Formula  Space group  System  Method  Computed minimum vertical gap between the valence and conduction bands [eV]  lab value
ZnCo2O4  Fd-3m  -  HSE06 hybrid DFT  4.06  ZnCo2O4 (Fd-3m): optical gap = 2.26 eV (film, optical transmission)
EuCdGeS4  #40  single point on the r2SCAN geometry  HISS  2.75  band gap = 2.5 eV (orthorhombic)
Ce3Ga3Ge2O10S3  #190  single point on the r2SCAN geometry  CAM-B3LYP  6.56  -
sodium hexatitanate  #12  single point on the r2SCAN geometry  DD-RSH-CAM  6.04  band gap = 3.5 eV (powder)
olivine magnesium orthosilicate  -  single point on the r2SCAN geometry  DD-RSH-CAM  9.11  band gap = 8.4 eV (forsterite, single crystal)
RbSn2Br5  #140  structure relaxed with r2SCAN+rVV10  CAM-B3LYP  5.93  optical gap = 3.2 eV (powder, optical spectroscopy)
chalcopyrite-type zinc germanium phosphide  -  -  HSE06 hybrid DFT  2.06  smallest direct gap = 2.37 eV (chalcopyrite, 298 K)
B20 osmium monosilicide  -  -  r2SCAN0  1.98  band gap = 0.34 eV (direct)
paramelaconite (Cu4O3)  -  -  B3LYP  2.56  Cu4O3 (paramelaconite, I41/amd): smallest direct gap = 1.37 eV (film, 300 K, UV-Vis-NIR transmission and reflectance)
K3Ta2AsSe11  #9  structure relaxed with r2SCAN+rVV10  an optimally tuned hybrid with spin-orbit coupling  2.31  -
orthorhombic tin monoselenide  #62  structure relaxed with r2SCAN+rVV10  G0W0 from PBE  1.34  smallest direct gap = 1.07 eV (orthorhombic (GeS-type, Pnma), single crystal, 20 K, photoreflectance)
sodium ditungstate  #64  -  HSE06 hybrid DFT  5.55  -
orthorhombic iodine  -  -  HSE06 hybrid DFT  2.17  band gap = 1.3 eV
K2AgVS4  #70  structure relaxed with r2SCAN+rVV10  QSGW  2.98  -
Na2ZnSn2S6  #43  -  BEEF-vdW  1.75  band gap = 2.71 eV (orthorhombic)
Ba2YGaTe5  Cmc21  on the r2SCAN+rVV10 structure  G0W0 from r2SCAN  1.55  band gap = 1.08 eV (powder, diffuse reflectance)